[r2SCAN meta-GGA] alpha-TeO2 (P41212): formation energy = -1.08 eV/atom; vs experimental value: formation enthalpy = -77.69 kcal/mol, or -1.123 eV/atom (298 K)
[BLYP] orthorhombic YAu3 intermetallic (Pmmn): formation energy = -0.82 eV/atom
[r2SCAN meta-GGA] chalcopyrite LiGaTe2: formation energy = -0.74 eV/atom
[r2SCAN+rVV10, corrected for spin-orbit coupling] defect chalcopyrite CdIn2Te4: formation energy = -0.47 eV/atom
[r2SCAN+rVV10] rhombohedral LaIr3 intermetallic (R-3m): formation energy = -0.56 eV/atom
[BEEF-vdW, with its ensemble's spread] tetragonal LuAu2 intermetallic (I4/mmm): formation energy = -0.81 eV/atom
[optB88-vdW] hexagonal Fe2 O9 Se3 (P6_3/m): formation energy = -1.04 eV/atom; vs experimental value: Fe2 O9 Se3 (phase not stated): formation enthalpy = -1706.2 kJ/mol (298 K)
[r2SCAN+D4] Y3Ga5O12 (Ia-3d): formation energy = -2.87 eV/atom
[DFT (PBE)] orthorhombic BaEr2CuO5 (barium erbium copper oxide) (Pnma): formation energy = -2.71 eV/atom
[r2SCAN meta-GGA] CuInTe2 (I-42d): formation energy = -0.37 eV/atom; vs experimental value: formation enthalpy = -107.1 kJ/mol
[HSE06+D3] rhombohedral B9 Ba1 Li1 O15 (R-3c): formation energy = -2.66 eV/atom
[PET-MAD (a learned potential that was trained on r2SCAN), at its own relaxed structure and not DFT's] orthorhombic Rh2Si (rhodium silicide) (Pnma): formation energy = -0.75 eV/atom
[PET-OMat (a learned potential that was trained on PBE), at its own relaxed structure and not DFT's] tetragonal Zr2Co intermetallic (I4/mcm): formation energy = -0.26 eV/atom; vs experimental value: formation enthalpy = -0.274 eV per atom (by direct synthesis calorimetry)
[HSE06, corrected for spin-orbit coupling] orthorhombic Cs2Cd3Te4 (cesium cadmium telluride) (Ibam): formation energy = -0.85 eV/atom
[DFT (PBE)] C-type Y2O3: formation energy = -3.58 eV/atom; vs experimental value: formation enthalpy = -1905.3 kJ/mol (298 K)
[HSE06 hybrid DFT] Heusler Co2TiGa: formation energy = -0.54 eV/atom; vs experimental value: formation enthalpy = -216.8 kJ/mol (powder, 298 K, high-temperature direct synthesis calorimetry)